Calculated properties

r2SCAN predicts that zirconium disilicide in #63 (-3% strain applied along the [100] axis) has a volume of 16.5 Å³ per atom. When unstrained ZrSi2 (Cmcm) is measured, the volume is 16.71 Å³/atom (diffraction).
r²SCAN+D3(BJ) gives Sn2PtS4Se2 in #156 a volume of 22.5 Å³ per atom.
PET-OMAD-S (machine-learned potential) predicts that Ti2Rh in I4/mmm has a volume of 14.8 Å³ per atom.
TM gives ordered Mg0.5Cd0.5Se in #115 a volume of 27.1 Å³ per atom.
r²SCAN+SOC gives ordered BaHf0.5Ti0.5RhP2 in #21 a volume of 21.5 Å³ per atom.
PBEsol gives orthorhombic indium vanadate a volume of 13.6 Å³ per atom. As measured, it has a volume of 13.53 Å³/atom (diffraction).
PET-OMAD-S (machine-learned potential) gives NiSc in #221 a volume of 15.2 Å³ per atom. As measured, NiSc (Pm-3m) has a volume of 15.94 Å³/atom (diffraction).
LDA gives VClBr3 in #31 (P = 2 GPa) a volume of 25.7 Å³ per atom.
r2SCAN predicts that Ga2AlPSb2 in P3m1 (-2% biaxial strain in the (10-10) plane) has a volume of 25.4 Å³ per atom.
PET-MAD-S 1.6 (machine-learned potential) predicts that La3SbBiAs in C2/c (at 0.5 GPa) has a volume of 33.3 Å³ per atom.
PET-OMAD-S+D3(BJ) (machine-learned potential) gives ordered Ge0.5Sn0.5O2 in #14 a volume of 10.6 Å³ per atom.
MS-B86bl predicts that MoSi2-type Ti2Pd in I4/mmm (-1.5% biaxial strain in the (100) plane) has a volume of 15.8 Å³ per atom. Experiment gives unstrained Ti2Pd (I4/mmm) a volume of 16.00 Å³/atom (diffraction).
HSE06 predicts that magnesium metastannate in #11 has a volume of 13.0 Å³ per atom.
PBEsol predicts that Ta5Fe in #123 (under biaxial strain of +1.2% in the (100) plane) has a volume of 16.6 Å³ per atom.
r2SCAN predicts that In4N2PBi in #156 has a volume of 22.7 Å³ per atom.
HSE06 gives TiCrNiAl in F-43m (+2.4% uniaxial strain along [001]) a volume of 14.1 Å³ per atom.
LDA predicts that LiBSe2 in #122 (P = 3 GPa) has a volume of 16.5 Å³ per atom.
PET-OMat-S (machine-learned potential) predicts that BaCo2Si2 in #139 has a volume of 19.0 Å³ per atom.
r²SCAN+D3(BJ) gives CdSbCl in #11 (remark: doubtful: it relaxed to a cell whose proportions differ from the given one's by over 8%) a volume of 29.2 Å³ per atom.
r²SCAN+SOC gives ordered TiTa0.5Nb0.5C2 in #47 a volume of 10.7 Å³ per atom.
r2SCAN gives Sr2Zn3Ge in #25 a volume of 25.0 Å³ per atom.
PET-OMAD-S+D3(BJ) (machine-learned potential) predicts that In2Al5Sb4As3 in #160 (P = 1 GPa) has a volume of 26.6 Å³ per atom.
r2SCAN predicts that AlBN2 in #115 (P = 5 GPa) has a volume of 7.9 Å³ per atom.
PBEsol gives Hf2MoAg in #123 a volume of 18.4 Å³ per atom.
HSE06 gives Sr2ScTaO6 in #123 a volume of 13.3 Å³ per atom.
HISS gives Sn4PbS2Se3 in #44 (P = 1 GPa) a volume of 26.5 Å³ per atom.
r²SCAN+SOC gives Ba3Sr3SSe3Te2 in #8 a volume of 35.4 Å³ per atom.
PBEsol gives MnCoNi3 in #8 a volume of 10.7 Å³ per atom.
LDA+U gives ordered Zn0.2Cd0.8S0.4Te0.6 in #160 a volume of 27.9 Å³ per atom.
r2SCAN gives BeZn2Se3 in #156 a volume of 20.9 Å³ per atom.
r2SCAN gives beryllium telluride in #136 a volume of 23.8 Å³ per atom.
r2SCAN gives Sc3RuAg2 in #123 a volume of 18.7 Å³ per atom.